formula	space group	case	functional	remark	result	observed
ZrTe₂I₂	-	two-dimensional crystal, lattice parameters set to ThTe₂I₂ values	PBEsol	-	electron affinity χ 4.44 eV	-
cubic Cr₄FeCoS₈	F-43m	-	PBEsol	not the ground state; doubtful	formation energy per atom -0.61 eV atom⁻¹	-
ScCuMn3O8	P63mc	-	r2SCAN	-	net magnetic moment μ 0.69 μ_B/atom	-
trigonal SnTaTe₄	P3m1	-	PBEsol	-	DOS near E_F (about ±0.2 eV) 0.780 states/eV per atom	-
trigonal ordered Mg₀.₅Zn₀.₅O	P3m1	+2% (0001) biaxial strain	PET-OMat-S (machine-learned potential)	-	mean atomic volume 12.5 A^3/atom	-
SrAl2ZrO6	P4/mmm	-	SevenNet-l3i5 (machine-learned potential)	-	bulk modulus B_0 188 GPa	-
tetragonal NaBiS₂ (sodium bismuth sulfide)	P4/mmm	-	LDA (VWN)	doubtful: it includes the strain energy of another functional's geometry	energy relative to the R-3m phase 74.87 meV/atom	-
tetragonal PbTiO3	P4mm	-	MACE-MPA-0 (machine-learned potential)	-	mean atomic volume 14.4 A^3/atom	volume 12.68 Å³/atom (298 K, diffraction)
orthorhombic TaOTe	Cmmm	-	LDA	doubtful: it includes the strain energy of another functional's geometry	formation energy per atom -1.35 eV atom⁻¹	-
hexagonal CrNbN₂	P-6m2	-	r2SCAN	-	formation energy per atom -0.78 eV atom⁻¹	-
hexagonal NbTiB₄	P6/mmm	-	PET-OMAD-S (machine-learned potential)	-	mean atomic volume 8.7 A^3/atom	-
rhombohedral InLiF₄	R-3m	-	PBE+D3(BJ)	doubtful	orientationally averaged effective hole mass (harmonic average) 4.463 m0	-
rhombohedral MnCrCl₃Br₃	R3	-	LDA	-	net magnetic moment μ 0.00 μ_B/atom	-
monoclinic ZrSi₂O₆	C2	[100] axis strained uniaxially by +2%	GW (G0W0@PBE)	-	calculated energy band gap 7.38 eV	-
AgGaOTe	R3m	at 8 GPa	r2SCAN	-	DOS near E_F (about ±0.2 eV) 0.378 states/eV per atom	-
tetragonal BaTiO3	P4mm	+2.4% biaxial strain in the (100) plane	HSEsol	-	calculated energy band gap 3.23 eV	unstrained BaTiO3 (perovskite, P4mm): band gap 3.22 eV